{"formula": "MnCoGa", "sg": "P3m1, trigonal", "xc": "r²SCAN", "remark": "the magnetic order is undecided", "largest atomic magnetic moment [μ_B]": 3.29, "magnetic polarization J [T]": 0.33, "absolute value of the spin polarization at E_F [%]": 63, "energy gain of the FM state over the most stable alternative spin configuration [meV per magnetic atom]": -16}
{"formula": "HfV3O9", "sg": "Ama2, orthorhombic", "xc": "r2SCAN+U", "remark": "the magnetic order is undecided", "largest atomic magnetic moment [μ_B]": 0.62, "magnetic polarization J [T]": 0.05, "energy gain of the FM state over the most stable alternative spin configuration [meV per magnetic atom]": 0.0}
{"formula": "Na2MgMnO4", "sg": "P2/c, monoclinic", "xc": "r2SCAN+U", "largest atomic magnetic moment [μ_B]": 2.67, "magnetic polarization J [T]": 0.00, "energy gain of the FM state over the most stable alternative spin configuration [meV per magnetic atom]": -1}
{"formula": "τ-Co21Al2B6", "xc": "r²SCAN", "largest atomic magnetic moment [μ_B]": 2.12, "magnetic polarization J [T]": 1.08, "absolute value of the spin polarization at E_F [%]": 56, "energy gain of the FM state over the most stable alternative spin configuration [meV per magnetic atom]": 26}
{"formula": "VCo2Pd", "sg": "R-3m, rhombohedral", "xc": "r²SCAN", "largest atomic magnetic moment [μ_B]": 1.68, "magnetic polarization J [T]": 0.26, "absolute value of the spin polarization at E_F [%]": 57}
{"formula": "Cr2Rh2C", "sg": "R-3m, rhombohedral", "xc": "r²SCAN", "largest atomic magnetic moment [μ_B]": 1.02, "magnetic polarization J [T]": 0.00, "absolute value of the spin polarization at E_F [%]": 0.00, "energy gain of the FM state over the most stable alternative spin configuration [meV per magnetic atom]": -38}
{"formula": "1T-CrTe2", "sg": "P-3m1, trigonal", "experiment": "saturation moment per atom = 0.5667 μB", "xc": "r2SCAN+rVV10", "remark": "the magnetic order is undecided", "largest atomic magnetic moment [μ_B]": 2.96, "magnetic polarization J [T]": 0.38, "absolute value of the spin polarization at E_F [%]": 29, "energy gain of the FM state over the most stable alternative spin configuration [meV per magnetic atom]": 2.4}
{"formula": "Ti2TaMo2", "sg": "I4/mmm", "xc": "r2SCAN+rVV10", "remark": "the magnetic order is undecided", "largest atomic magnetic moment [μ_B]": 0.32, "magnetic polarization J [T]": 0.11, "absolute value of the spin polarization at E_F [%]": 12, "energy gain of the FM state over the most stable alternative spin configuration [meV per magnetic atom]": 1}
{"formula": "HfMn", "sg": "Fd-3m, cubic", "xc": "r²SCAN", "largest atomic magnetic moment [μ_B]": 3.19, "magnetic polarization J [T]": 0.00, "absolute value of the spin polarization at E_F [%]": 2}
{"formula": "Hf2Fe7", "sg": "C2/m", "xc": "r²SCAN", "largest atomic magnetic moment [μ_B]": 2.71, "magnetic polarization J [T]": 1.48, "absolute value of the spin polarization at E_F [%]": 14, "energy gain of the FM state over the most stable alternative spin configuration [meV per magnetic atom]": 79}
{"formula": "FeCo7", "sg": "Im-3m, cubic", "xc": "r²SCAN", "largest atomic magnetic moment [μ_B]": 3.00, "magnetic polarization J [T]": 2.15, "absolute value of the spin polarization at E_F [%]": 69, "energy gain of the FM state over the most stable alternative spin configuration [meV per magnetic atom]": 187}
{"formula": "Ni5Pd12Zn", "sg": "Cmmm, orthorhombic", "xc": "r²SCAN", "remark": "the magnetic order is undecided", "largest atomic magnetic moment [μ_B]": 1.13, "magnetic polarization J [T]": 0.37, "absolute value of the spin polarization at E_F [%]": 62}
{"formula": "NiWO4", "sg": "P2/c, monoclinic", "experiment": "ordered moment = 2.25 μB (single crystal, for Ni, single-crystal neutron diffraction)", "xc": "r2SCAN+U", "largest atomic magnetic moment [μ_B]": 1.70, "magnetic polarization J [T]": 0.00, "energy gain of the FM state over the most stable alternative spin configuration [meV per magnetic atom]": -8}
{"formula": "Fe13Zn3", "sg": "Amm2, orthorhombic", "xc": "r²SCAN", "largest atomic magnetic moment [μ_B]": 2.87, "magnetic polarization J [T]": 2.06, "absolute value of the spin polarization at E_F [%]": 50, "energy gain of the FM state over the most stable alternative spin configuration [meV per magnetic atom]": 87}
{"formula": "Ba3NiSb2O9", "sg": "P-3m1, trigonal", "xc": "r²SCAN", "largest atomic magnetic moment [μ_B]": 1.67, "magnetic polarization J [T]": 0.00, "energy gain of the FM state over the most stable alternative spin configuration [meV per magnetic atom]": -21}
{"formula": "Mg4MnTe4Se", "sg": "Cm, monoclinic", "xc": "HSE06", "largest atomic magnetic moment [μ_B]": 4.52, "magnetic polarization J [T]": 0.00, "energy gain of the FM state over the most stable alternative spin configuration [meV per magnetic atom]": -15}
{"formula": "Co4H", "sg": "P-3m1", "xc": "r²SCAN", "largest atomic magnetic moment [μ_B]": 1.95, "magnetic polarization J [T]": 1.79, "absolute value of the spin polarization at E_F [%]": 65, "energy gain of the FM state over the most stable alternative spin configuration [meV per magnetic atom]": 115.3}
{"formula": "CaVO2", "sg": "R-3m, rhombohedral", "xc": "r2SCAN+U+rVV10", "largest atomic magnetic moment [μ_B]": 2.19, "magnetic polarization J [T]": 0.00, "energy gain of the FM state over the most stable alternative spin configuration [meV per magnetic atom]": -137}
{"formula": "Y2Co3P4", "sg": "P-4m2, tetragonal", "xc": "r²SCAN", "remark": "the magnetic order is undecided", "largest atomic magnetic moment [μ_B]": 0.77, "magnetic polarization J [T]": 0.06, "absolute value of the spin polarization at E_F [%]": 6}
{"formula": "Sr2MnSn2O8", "sg": "C2/m, monoclinic", "xc": "r2SCAN+U", "largest atomic magnetic moment [μ_B]": 2.68, "magnetic polarization J [T]": 0.00, "energy gain of the FM state over the most stable alternative spin configuration [meV per magnetic atom]": -5}
{"formula": "FeAl6Ge2", "sg": "P-62m, hexagonal", "xc": "r²SCAN", "remark": "the magnetic order is undecided", "largest atomic magnetic moment [μ_B]": 1.01, "magnetic polarization J [T]": 0.00, "absolute value of the spin polarization at E_F [%]": 0.00, "energy gain of the FM state over the most stable alternative spin configuration [meV per magnetic atom]": -3}